First-principles data

When PtMoO4 in C2/c is calculated with hybrid DFT (HSE06), the computed smallest direct band-gap energy Eg,dir is 2.86 eV.
We ran hybrid DFT (HSE06) on Li2ThI6 in P-31c and found that its computed smallest direct band-gap energy Eg,dir is 3.93 eV and its computed band gap including spin-orbit coupling is 3.51 eV.
We ran r2SCAN+rVV10 on PbSn3O8 in P2/m and found that its computed smallest direct band-gap energy Eg,dir is 0.91 eV.
We ran hybrid DFT (HSE06) on Ca3Ta4O12F2 in R-3m and found that its computed smallest direct band-gap energy Eg,dir is 5.40 eV, its mass density is 6.30 g/cm³ and its formation energy with respect to competing phases is 19 meV atom⁻¹.
When Ti(IO3)4 in P-1 is calculated with hybrid DFT (HSE06), the computed smallest direct band-gap energy Eg,dir is 3.84 eV.
When SiS2 in P4_2/nmc is calculated with HSE06+D3, the computed smallest direct band-gap energy Eg,dir is 2.64 eV, the mass density is 2.46 g/cm³ and the formation energy with respect to competing phases is 33 meV atom⁻¹. Measurements on SiS2 (orthorhombic, Ibam) find a density of 2.04 g/cm³.
We ran hybrid DFT (HSE06) on K7Ga9S16 in P1 and found that its computed smallest direct band-gap energy Eg,dir is 3.62 eV and its computed band gap including spin-orbit coupling is 3.46 eV.
When CsLaMgTe2S in Cmc2_1 is calculated with hybrid DFT (HSE06), the computed smallest direct band-gap energy Eg,dir is 2.93 eV, the mass density is 4.14 g/cm³ and the formation energy with respect to competing phases is 48 meV atom⁻¹.
When TbBiCu2O2S2 in P4mm is calculated with hybrid DFT (HSE06) (remark: 4f levels left out), the computed smallest direct band-gap energy Eg,dir is 1.80 eV and the computed band gap including spin-orbit coupling is 1.53 eV.
When Y3ScGa4O12 in Ia-3 is calculated with DFT (r2SCAN), the computed smallest direct band-gap energy Eg,dir is 4.38 eV.
We ran hybrid DFT (HSE06) on Ca(SCN)2 in C2/c and found that its computed smallest direct band-gap energy Eg,dir is 4.74 eV.
When CuGa3As2Te2 in P-4m2 is calculated with hybrid DFT (HSE06), the computed smallest direct band-gap energy Eg,dir is 0.93 eV and the computed band gap including spin-orbit coupling is 0.76 eV.
We ran hybrid DFT (HSE06) on wolframite-type ScTaO4 and found that its computed smallest direct band-gap energy Eg,dir is 5.84 eV.
We ran hybrid DFT (HSE06) on Ti8Nb3SbO26 in P1 and found that its computed smallest direct band-gap energy Eg,dir is 3.68 eV.
When SiS in Cmcm is calculated with hybrid DFT (HSE06), the computed smallest direct band-gap energy Eg,dir is 0.88 eV.
We ran hybrid DFT (HSE06) on CuZn4AlS6 in C2 and found that its computed smallest direct band-gap energy Eg,dir is 2.70 eV, its mass density is 3.85 g/cm³ and its formation energy with respect to competing phases is 21 meV atom⁻¹.
We ran hybrid DFT (HSE06) on SrHf2O5 in Amm2 and found that its computed smallest direct band-gap energy Eg,dir is 5.65 eV.
When Hg2ZnBr2Cl2 in C2 is calculated with hybrid DFT (HSE06), the computed smallest direct band-gap energy Eg,dir is 3.74 eV and the computed band gap including spin-orbit coupling is 3.50 eV.
We ran HSE06+D3 on GaSn4I6Br3Cl4 in P-3 and found that its computed smallest direct band-gap energy Eg,dir is 2.60 eV, its computed band gap including spin-orbit coupling is 2.50 eV, its mass density is 4.14 g/cm³ and its formation energy with respect to competing phases is 63 meV atom⁻¹.
We ran hybrid DFT (HSE06) on La4O5Te in I-4m2 and found that its computed smallest direct band-gap energy Eg,dir is 2.20 eV and its computed band gap including spin-orbit coupling is 1.90 eV.
We ran hybrid DFT (HSE06) on Cu3HfO4 in C2/m and found that its computed smallest direct band-gap energy Eg,dir is 2.30 eV.
When BaCu2GeS4 in P3121 is calculated with hybrid DFT (HSE06), the computed smallest direct band-gap energy Eg,dir is 2.39 eV. Experimentally, it has a band gap of 2.47 eV (powder).
When NaAgGaAlO4 in Pc is calculated with hybrid DFT (HSE06), the computed smallest direct band-gap energy Eg,dir is 3.43 eV, the computed band gap including spin-orbit coupling is 2.94 eV, the mass density is 4.63 g/cm³ and the formation energy with respect to competing phases is 27 meV atom⁻¹.
We ran hybrid DFT (HSE06) on Mg3WO6 in I4/mmm and found that its computed smallest direct band-gap energy Eg,dir is 1.51 eV and its computed band gap including spin-orbit coupling is 1.42 eV.